1. TiO2 (Pnma): GFN1-xTB (tight binding) (remark: doubtful: it relaxed to a cell whose proportions differ from the given one's by over 8%) volume 15 Å3/atom; vs measured: TiO2 (P42/mnm): volume 10.39 Å³/atom (300 K, diffraction)
2. Sn (R-3): GGA-PBEsol volume 30 Å3/atom; vs measured: Sn (I41/amd): volume 27.06 Å³/atom (298 K, diffraction)
3. Pb3CdTe4 (Imma): PET-OMat-S (machine-learned potential) volume 34 Å3/atom
4. rock salt yttrium monoselenide (Fm$\bar{3}$m): r²SCAN volume 24 Å3/atom; vs measured: volume 23.19 Å³/atom (diffraction)
5. GaAlN$_{2}$ (P3m1), +1% uniaxial strain along [0001]: LDA volume 11 Å3/atom
6. GaInO$_{3}$ (R3c), +1.5% biaxial strain in the (0001) plane: WC volume 11 Å3/atom; vs measured: unstrained GaInO3 (P63/mmc): volume 11.42 Å³/atom (diffraction)
7. Nb$_{3}$Mo$_{3}$C$_{2}$N$_{4}$ (P$\bar{3}$m1): PET-MAD-S 1.6 (machine-learned potential) volume 11 Å3/atom
8. Ga2AlN3 (P3m1): PET-OMAD-S (machine-learned potential) volume 11 Å3/atom
9. CdGeO3 (R-3c), -1% biaxial strain in the (0001) plane: r²SCAN volume 10 Å3/atom; vs measured: unstrained CdGeO3 (C2/c): volume 13.41 Å³/atom (diffraction)
10. Ca2Cl3Br (P-6m2): PBEsol+D3(BJ) volume 33 Å3/atom
11. magnesium aluminium oxide (MgAl$_{2}$O$_{4}$) (R3m): rigid-ion Morse (force field) volume 9 Å3/atom; vs measured: MgAl2O4 (Fd-3m): volume 9.45 Å³/atom (diffraction)
12. WMoRu$_{6}$ (P$\bar{6}$m2), -1% biaxial strain in the (0001) plane: GGA-PBEsol volume 14 Å3/atom
13. ZrCl4 (P2/c): SevenNet-l3i5+D3(BJ) (machine-learned potential) volume 28 Å3/atom; vs measured: volume 27.82 Å³/atom (diffraction)
14. Ga$_{2}$AlAs$_{3}$ (P3m1): LDA volume 22 Å3/atom
15. wurtzite AlSb (P63mc), +0.8% biaxial strain in the (0001) plane: r²SCAN volume 30 Å3/atom; vs measured: unstrained AlSb (F-43m): volume 28.86 Å³/atom (diffraction)
16. magnesium silver antimonide (MgAgSb) (F$\bar{4}$3m), -1.2% biaxial strain in the (001) plane: GGA-PBEsol volume 22 Å3/atom; vs measured: unstrained MgAgSb (I-4c2): volume 22.27 Å³/atom (diffraction)